Li2Ba2Pb7(P4O13)2(P2O7)2 (P-1): theory against experiment

Volume: experiment: 13.95 Å³/atom (296 K, diffraction) | calculated: r2SCAN 13.87 Å³/atom